Computed values

With PET-OMat-S (machine-learned potential), we obtain for monoclinic ordered Si0.5Ge2.5P4 [Pm, no. 6] a formation energy of 0.19 eV/atom. Calculations on CrMnB8 [P2/m] with LAK yield a density of states within about 0.2 eV of the Fermi level of 0.090 states/eV per atom, a spin polarisation near the Fermi level of 10.42 % and a largest spin moment on one atom of 0.864 μB. With LDA, we obtain for CsCl-type TiRu a volume of 13.9 Å³/atom. Experiment gives it a volume of 14.47 Å³/atom (diffraction). Calculations on cubic PbSn [Pm-3m, no. 221] with PBEsol yield a density of states within about 0.2 eV of the Fermi level of 0.612 states/eV per atom and a mean Fermi velocity of 12.71 10⁵ m/s. With r2SCAN, we obtain for monoclinic Si4GeCSn2 [Cm, no. 8] ((001) biaxial strain, ε∥ = +1.5%, ε⊥ = 0) a calculated band gap of 0.00 eV. Calculations on B2 AuZn [Pm-3m, no. 221] with PBE yield a density of states within about 0.2 eV of the Fermi level of 0.245 states/eV per atom and a mean Fermi velocity of 14.53 10⁵ m/s. Calculations on rhombohedral InAlO3 [R3c, no. 161] ((11-20) biaxial strain, ε∥ = +1%, ε⊥ = 0) with PBEsol yield an electron effective mass of 0.28 m_e. With PBE+D3(BJ), we obtain for a two-dimensional structure of CuSnO2 a work function of 4.91 eV.